Calculated properties

With GW (G0W0 from PBEsol), we obtain for TiGeO4 (space group Cmmm) (-1% biaxial strain in the (100) plane) a theoretical smallest direct gap of 2.898 eV.

With DFT-r2SCAN, we obtain for zinc-blende CuBr a theoretical smallest direct gap of 0.904 eV. As measured, it has a band gap of 3.05 eV (zinc blende, 298 K).

With HSE06@PBE, we obtain for Sr3Hf2ZrO9 (space group P4/mmm) (+1.5% biaxial strain in the (001) plane) a theoretical smallest direct gap of 5.599 eV.

Calculations on Zn2SnGeO6 (space group R3) (+3% biaxial strain in the (10-10) plane) with HSE06@PBE yield a theoretical smallest direct gap of 2.436 eV.

Calculations on ZrSn2SiGe4 (space group Pm) with DFT-HSE06 yield a theoretical smallest direct gap of 0.659 eV.

Calculations on SiGe (space group P-3m1) with DFT-r2SCAN yield a theoretical smallest direct gap of 0.984 eV.

Calculations on AlN with HSEsol yield a theoretical smallest direct gap of 5.333 eV. As measured, it has a band gap of 6.2 eV (adamantine, 300 K).

With PBE0@PBE, we obtain for m-HfO2 a theoretical smallest direct gap of 6.673 eV. Measurements on it find a smallest direct gap of 5.61 eV (monoclinic, powder, 300 K, diffuse reflectance).

With B3LYP+D3(BJ), we obtain for TiSiC2 (space group Cm) a theoretical smallest direct gap of 2.153 eV.

Calculations on AlGaIn2N4 (space group P3m1) with GW (G0W0 from PBE) yield a theoretical smallest direct gap of 0.881 eV.

With LDA (VWN), we obtain for rutile TiO2 (space group P42/mnm) (-1% uniaxial strain along [100]) a theoretical smallest direct gap of 1.817 eV. In the lab, unstrained TiO2 (rutile, P42/mnm) shows a smallest direct gap of 3.2 eV.

Calculations on Ca3GeS (space group Imma) (-1.5% uniaxial strain along [010]) with DFT (LDA) yield a theoretical smallest direct gap of 0.521 eV.

With GW (G0W0 from PBE), we obtain for BaS2 (space group Cmmm) a theoretical smallest direct gap of 2.814 eV.

Calculations on a two-dimensional crystal of SnTiZrSe6 (+1.2% biaxial strain in its plane) with DFT-r2SCAN yield a theoretical smallest direct gap of 0.865 eV.

Calculations on NbBiO4 (space group P-4m2) with HSE06@PBE yield a theoretical smallest direct gap of 2.400 eV. Measurements on NbBiO4 (P-1) find a band gap of 3.36 eV (powder, diffuse reflectance).

Calculations on Sb2Se2Te (space group R3m) (-2% biaxial strain in the (0001) plane) with DFT-HSE06 yield a theoretical smallest direct gap of 0.390 eV.